crystal & symmetry & system & expt. & method & V/N [Å^3/atom] \\
\hline
tetragonal Tc$_5$SiB$_2$ & No. 140 & - & - & r2SCAN & 11.8 \\
Cs2NaP7 & Cm & - & - & r2SCAN & 30.0 \\
cubic K$_2$MnCl$_4$ (potassium tetrachloromanganate(II)) & No. 227 & - & - & r2SCAN+U+rVV10 & 29.9 \\
inverse Heusler Fe$_2$CoAl & - & - & - & r2SCAN & 11.7 \\
cubic LiTiCo$_2$H$_6$ & No. 225 & - & - & r2SCAN & 6.5 \\
monoclinic NaMgVO$_4$ & No. 7 & - & - & r2SCAN & 15.4 \\
orthorhombic Sr$_2$OIF & No. 67 & - & - & r2SCAN+rVV10 & 24.2 \\
hexagonal BiTeCl (bismuth tellurochloride) & No. 186 & - & - & r2SCAN+D3 & 33.1 \\
orthorhombic NaCaVO$_4$ & No. 63 & - & volume = 13.80 Å³/atom (diffraction) & r2SCAN+rVV10 & 13.7 \\
cubic Sr$_2$Sn & No. 225 & - & Sr2Sn (Pnma): volume = 37.94 Å³/atom (diffraction) & r2SCAN+rVV10 & 42.2 \\
SrLaFeSnO6 & Pc & - & - & r2SCAN+U & 12.8 \\
rhombohedral MgNi$_3$O$_6$ & No. 146 & - & - & r2SCAN & 9.1 \\
cubic IrGa & No. 198 & - & IrGa (Pm-3m): volume = 13.55 Å³/atom (diffraction) & PBE & 14.8 \\
tetragonal TaMo$_4$Sb$_2$ & No. 139 & NSP calculation & - & r2SCAN & 19.3 \\
orthorhombic Na$_2$AuSb & No. 63 & - & volume = 25.62 Å³/atom (diffraction) & PBE & 26.4 \\
monoclinic Cr$_3$O$_4$(OH)$_2$ & No. 8 & - & - & r2SCAN+U & 8.6 \\